DFT results

crystal  space group  case  theory  remark  result  lab value
TiHfInCuO6  R3, #146  -  RPBE  doubtful: it includes the strain energy of another functional's geometry  formation enthalpy -2.11 eV/atom  -
Cd2Zn2S3Se  P3m1  +3% biaxial strain in the (0001) plane  PBE0@PBE  -  computed electronic band gap 2.92 eV  -
CdSn2O3  -  sheet, on the lattice of MgSn2O3  HSE06  -  conduction band minimum below the vacuum level 3.16 eV  -
Sc3AlN  Pm-3m  on the lattice of Sc3InN  r2SCAN  -  N(E) within ~0.2 eV of EF 0.478 states/eV per atom; G_Hill 84.80 GPa; VRH Young's modulus 198.4 GPa; stiffness matrix element C11 209.3 GPa; stiffness matrix element C12 45.60 GPa; stiffness matrix element C44 86.81 GPa  unstrained Sc3AlN (cubic, Pm-3m): Young's modulus = 249 GPa
phosgenite-type Pb2CO3Br2  -  7.5 GPa  LAK  -  electron effective mass 0.53 m₀  -
chalcopyrite copper aluminium diselenide  I-42d, #122  -  B3LYP  -  computed minimum direct band gap 2.441 eV  band gap = 2.7 eV (chalcopyrite, direct)
tetragonal lanthanum dicarbide  I4/mmm, #139  2 GPa  r²SCAN+D4  -  N(E) within ~0.2 eV of EF 0.317 states/eV per atom; mean magnitude of the group velocity on the Fermi surface 7.704 10⁵ m/s  -
NiRhFe2  P4/mmm, #123  +1.5% uniaxial strain parallel to [001]  WC  -  N(E) within ~0.2 eV of EF 1.077 states/eV per atom; near-EF spin polarization -73.66 %; largest single-site spin moment (m_max) 3.183 μB  -
MnAgScO4  Pmc2_1, #26  -  r2SCAN  -  largest single-site spin moment (m_max) 3.020 μB  -
ordered CdSe0.5Te0.5  R-3m, #166  -2.4% equibiaxial strain in (0001)  PBEsol  -  average volume per atom 24.1 Å³/atom  -
Fe  Fm-3m  -  PBEsol  doubtful  bulk elastic modulus 318 GPa  Fe (Im-3m): bulk modulus = 168.1 GPa (300 K, Vinet fit to the X-ray compression data of Dewaele et al.)
cadmium(II) fluoride (CdF2)  P4_2/mnm, #136  -2.4% equibiaxial strain in (001)  PBE  -  computed electronic band gap 2.84 eV  unstrained CdF2 (cubic fluorite, Fm-3m): band gap = 8.0 eV
VSr8Ge2O14  C2, #5  -  PBE+U  -  largest single-site spin moment (m_max) 0.970 μB  -
Mg2GeSiO6  Cc  +1.2% uniaxial strain along [010]  r2SCAN  -  hole effective mass (harmonic mean over directions) 3.853 m₀; total energy per atom referenced to zero strain 0.483 meV atom⁻¹; uniaxial stress σ (positive in tension) 1.370 GPa  -
GaNiTm  Pnma, #62  -  PBE  -  average volume per atom 17.4 Å³/atom  -
TaNbC2  P4/mmm  -  LDA  -  average volume per atom 10.8 Å³/atom  -